With DFT (PBEsol), we obtain for Ca2TiSnO6 (P4/mmm) (at 9 GPa) a volume per atom of 11.6 Å³/atom.

Calculations on hexagonal tungsten mononitride (P6_3mc, #186) with DFT (PBEsol) yield a volume per atom of 11.5 Å³/atom. In the lab, WN (P-6m2) shows a volume of 10.23 Å³/atom (diffraction).

With LAK, we obtain for simple cubic antimony (under 3 GPa pressure) a volume per atom of 29.9 Å³/atom. Experiment gives Sb (Pm-3m) at ambient pressure a volume of 31.55 Å³/atom (diffraction).

Calculations on tetragonal SnPb2Ge3 (I-4m2, #119) (+3% [100] uniaxial strain) with DFT (PBEsol) yield a volume per atom of 30.9 Å³/atom.

Calculations on triclinic Nb4As3P (P1, #1) (ordered P1 structure with 38% unlike-atom pairs) with DFT (r2SCAN) yield a volume per atom of 17.2 Å³/atom.

Calculations on wurtzite SiGe (P6_3mc, #186) ((0001) in-plane biaxial strain of +3%) with PET-OMAD-S (machine-learned potential) yield a volume per atom of 22.2 Å³/atom.

Calculations on SiO2 (P6222) (at 2.5 GPa) with DFT (PBE) yield a volume per atom of 14.0 Å³/atom. In experiments on SiO2 (P6222) at ambient pressure, the volume is 13.23 Å³/atom (diffraction).

With DFT (PBEsol), we obtain for monoclinic RuCo3Ge2Si2 (Cm, #8) ((001) in-plane biaxial strain of -2%) a volume per atom of 12.5 Å³/atom.

Calculations on trigonal SnPt2S6 (P-3m1, #164) ((0001) in-plane biaxial strain of -2%) with PET-OMat-S+D3(BJ) (machine-learned potential) yield a volume per atom of 18.7 Å³/atom.

With rev-vdW-DF2, we obtain for tetragonal ZnPbO2 (P4mm, #99) (-1% [100] uniaxial strain) a volume per atom of 16.4 Å³/atom.

With GFN1-xTB (tight binding), we obtain for orthorhombic InGa2As3 (Imm2, #44) a volume per atom of 24.4 Å³/atom.

Calculations on β-lithium aluminide (under 12 GPa pressure) with PET-MAD-S 1.6 (machine-learned potential) yield a volume per atom of 13.1 Å³/atom.

Calculations on tetragonal In2GaP3 (I-4m2, #119) ((001) in-plane biaxial strain of -3%) with SevenNet-0 (machine-learned potential) yield a volume per atom of 23.7 Å³/atom.

Calculations on orthorhombic WMo2ReS8 (Pmm2, #25) with PBE+D3(BJ) yield a volume per atom of 17.2 Å³/atom.

Calculations on cubic VCo2Ge (Fm-3m, #225) (under 8 GPa pressure) with DFT (PBEsol) yield a volume per atom of 11.1 Å³/atom.

Calculations on SrSe (Fm-3m) with DFT-LDA yield a volume per atom of 28.9 Å³/atom. As measured, SrSe (Fm-3m) has a volume of 30.23 Å³/atom (diffraction).